DFT results

Rb2CsNbS4 [I-42m]
functional: HSE06 hybrid DFT
calculated direct band gap: 3.478 eV

SO2Cl2 [Fdd2]
functional: revTPSS
calculated direct band gap: 4.153 eV

tetragonal SnSi2 [I-4m2, #119], at 4 GPa
functional: DFT-LDA
remark: doubtful: the gap is so narrow that the bands may be crossed or inverted
calculated direct band gap: 0.214 eV

geikielite (MgTiO3) [R-3], -1.5% uniaxial strain along [0001]
functional: vdW-DF-cx
calculated direct band gap: 3.653 eV
experiment: unstrained MgTiO3 (R-3): band gap 3.7 eV (298 K)

monoclinic Rb5InC2O6F2 [Pm, #6]
functional: HSE06 hybrid DFT
calculated direct band gap: 4.603 eV

rhombohedral Y2In2GaN5 [R-3m, #166], ε_biax = -1.5% in the (10-10) plane
functional: HSE06 hybrid DFT
calculated direct band gap: 2.563 eV
strain energy: 5.621 meV atom⁻¹
mean in-plane stress (negative in compression): -5.007 GPa

rhombohedral Na2SnGeBr6 [R3, #146]
functional: HISS
remark: doubtful: the cell's symmetry or starting geometry may have kept it from a lower structure
calculated direct band gap: 2.479 eV

rhombohedral perovskite LaAlO3, uniaxial strain ε = -1.2% along [1-100]
functional: r2SCAN50+SOC
calculated direct band gap: 8.410 eV
experiment: unstrained LaAlO3 (R-3c): band gap 5.6 eV (single crystal, optical measurement)

Mg3ZnO4 [Cmmm], +1.2% biaxial strain in the (001) plane
functional: WC
calculated direct band gap: 3.324 eV

tetragonal Li2AgAsS4 [I-42m, #121], ε_biax = +1.5% in the (100) plane
functional: HSE03+SOC
calculated direct band gap: 2.670 eV

rhombohedral SrNiF6 [R-3m, #166], ε_biax = -4.5% in the (11-20) plane
functional: DFT (PBEsol)
calculated direct band gap: 1.447 eV

cubic HfIrBi [F-43m, #216], fixed HfCoBi cell
functional: sX-LDA
calculated direct band gap: 1.098 eV

tetragonal Al4Sn2TeS [I-4, #82]
functional: OFR2
calculated direct band gap: 0.997 eV

wurtzite MgTe, uniaxial strain ε = -2% along [11-20]
functional: LDA (VWN)
calculated direct band gap: 2.164 eV
experiment: unstrained MgTe (β, wurtzite, P63mc): band gap 3.49 eV (direct)

monoclinic Ag2HgSnS3Se [Cm, #8]
functional: evGW0@r2SCAN
calculated direct band gap: 0.616 eV

4H-ZnS [P63mc, #186], uniaxial strain ε = -1% along [11-20]
functional: HSE12
calculated direct band gap: 3.769 eV
experiment: unstrained ZnS (4H, P63mc): band gap 3.85 eV

tetragonal Na2AlGaS4 [I-42m, #121]
functional: r2SCAN meta-GGA
calculated direct band gap: 3.793 eV

wurtzite CdS [P63mc, #186], uniaxial strain ε = -1.5% along [1-100]
functional: HSE06 hybrid DFT
calculated direct band gap: 2.144 eV
strain energy: 0.954 meV atom⁻¹
stress along the uniaxial loading direction (positive for tension): -0.773 GPa
experiment: unstrained CdS (greenockite, P63mc): band gap 2.4 eV

tetragonal MgGa2Se4 [P-42m, #111]
functional: PBEsol+D3
calculated direct band gap: 1.326 eV
experiment: MgGa2Se4 (defect chalcopyrite-like, tetragonal, I-4): band gap 2.96 eV (powder, 300 K, UV-Vis-NIR diffuse reflectance)

cubic CsTaN2 [Fd-3m, #227], fixed CsVN2 cell
functional: HSE06 hybrid DFT
calculated direct band gap: 3.906 eV

tetragonal Bi2OS2 [P4/nmm, #129], +2.25% [001]/[100] shear strain
functional: GAM
calculated direct band gap: 1.117 eV
experiment: unstrained Bi2OS2 (tetragonal layered, CeOBiS2 type, P4/nmm): band gap 0.99 eV (powder, diffuse reflectance)

trigonal Ga5AlP4As2 [P3m1, #156]
functional: DFT-LDA
calculated direct band gap: 0.793 eV

cubic MgZnK2F6 [Fm-3m, #225]
functional: HSE06 hybrid DFT
calculated direct band gap: 8.076 eV

cubic KCaCoH6 [F-43m, #216]
functional: HSE06 hybrid DFT
calculated direct band gap: 4.380 eV

tetragonal CdSe [P42/mnm, #136], +1.2% [110]/[001] shear strain
functional: TASK
calculated direct band gap: 2.135 eV
experiment: unstrained CdSe (α, P63mc): band gap 1.74 eV (298 K)

tetragonal CaAl2S4 [I422, #97]
functional: HSE06 hybrid DFT
calculated direct band gap: 4.827 eV
experiment: CaAl2S4 (Fddd): band gap 4.83 eV (single crystal, 13 K, optical absorption)

tetragonal K4GaBr5 [I4, #79], ε_biax = +2% in the (001) plane
functional: MN12-SX
calculated direct band gap: 4.237 eV

CdSrICl3 [R3m]
functional: TASK
calculated direct band gap: 3.374 eV

orthorhombic KMgVO4 [Cmcm, #63]
functional: HSE06 hybrid DFT
calculated direct band gap: 5.101 eV

tetragonal BeGeN2 [I-42d, #122], (100)-plane biaxial strain: +1.6%, cell clamped out of plane
functional: LAK
calculated direct band gap: 4.252 eV
experiment: unstrained BeGeN2 (Pmc21): band gap 4.9 eV (powder, diffuse reflectance)

monoclinic K4SeS5 [Cm, #8]
functional: DD-RSH-CAM
calculated direct band gap: 3.171 eV

orthorhombic BaTl2S2Se2 [Cccm, #66]
functional: WC
calculated direct band gap: 1.248 eV